* AgZnVO4 [I-4, No. 82]: r2SCAN meta-GGA mean atomic volume 15 A^3/atom
* GdLuAl4 [F-43m, No. 216]: r2SCAN meta-GGA mean atomic volume 20 A^3/atom
* Cs3MgBr5 [I4/mcm]: r2SCAN+rVV10 mean atomic volume 38 A^3/atom
* LiLuO2 [Pmmn, No. 59], spin polarisation off: r2SCAN meta-GGA mean atomic volume 12 A^3/atom
* ThCr2Si2-type TlCo2S2: DFT (PBE) mean atomic volume 18 A^3/atom [experiment: volume 18.13 Å³/atom (diffraction)]
* Na2GeP2Se6 [P312, No. 149]: r2SCAN+rVV10 mean atomic volume 25 A^3/atom
* IrPt3Zn4 [I4/mmm, No. 139]: r2SCAN meta-GGA mean atomic volume 14 A^3/atom
* Lu3GaO6 [Cmc2_1, No. 36]: DFT (PBE) mean atomic volume 13 A^3/atom
* W5AlC6 [R-3m, No. 166]: DFT (PBE) mean atomic volume 10 A^3/atom
* AgBaScSe3 [Cmcm, No. 63]: r2SCAN+rVV10 mean atomic volume 25 A^3/atom
* Co4Ni5H [I4/mmm, No. 139]: r2SCAN meta-GGA mean atomic volume 10 A^3/atom
* ordered Cs0.5K0.5AgTe [P-3m1, No. 164]: r2SCAN+rVV10 mean atomic volume 34 A^3/atom
* MgAl2Se4 [Fd-3m, No. 227]: r2SCAN+rVV10 mean atomic volume 22 A^3/atom
* WRuB4 [P-6m2]: r2SCAN meta-GGA mean atomic volume 9 A^3/atom
* ThFe2P2 [I4/mmm, No. 139]: r2SCAN meta-GGA mean atomic volume 15 A^3/atom
* Cs4ZrSe4 [I-42m]: DFT (PBE) mean atomic volume 62 A^3/atom
* BeHPO4·5H2O [P1, No. 1]: r2SCAN+rVV10 mean atomic volume 8 A^3/atom
* Li2TiN2 [Pmma, No. 51]: HSE06 hybrid DFT mean atomic volume 11 A^3/atom
* LiEuMgF5 [Amm2, No. 38]: r2SCAN meta-GGA mean atomic volume 11 A^3/atom
* rubidium niobate [I4/m, No. 87]: r2SCAN meta-GGA mean atomic volume 19 A^3/atom [experiment: RbNbO3 (P-1): volume 17.24 Å³/atom (diffraction)]
* KPtSe [P-6m2, No. 187]: r2SCAN meta-GGA mean atomic volume 26 A^3/atom
* K3TlAc4Se8 [C2/m, No. 12]: r2SCAN+rVV10 mean atomic volume 34 A^3/atom
* thallium carbonate [Cmc2_1, No. 36]: r2SCAN meta-GGA mean atomic volume 18 A^3/atom
* Nb4WSi3 [I4/mcm, No. 140]: DFT (PBE) mean atomic volume 16 A^3/atom
* Lu(OH)Cl2 [C2/m, No. 12]: r2SCAN+D4 mean atomic volume 19 A^3/atom
* Ca2Pt2Ge [Immm, No. 71]: DFT (PBE) mean atomic volume 22 A^3/atom
* GdMoO4Cl [C2/m, No. 12]: r2SCAN+rVV10 mean atomic volume 18 A^3/atom
* Tl3GdO4 [R-3m, No. 166]: r2SCAN meta-GGA mean atomic volume 17 A^3/atom
* Sr2CrSbO6 [Fm-3m]: r2SCAN+U mean atomic volume 12 A^3/atom
* Mg13Ni2Sn2 [Immm, No. 71]: r2SCAN meta-GGA mean atomic volume 21 A^3/atom
* spinel CuTi2S4 [Fd-3m, No. 227]: DFT-LDA mean atomic volume 17 A^3/atom [experiment: volume 17.89 Å³/atom (293 K, diffraction)]
* Rb2ZnSiS4 [I-42m, No. 121]: r2SCAN+rVV10 mean atomic volume 24 A^3/atom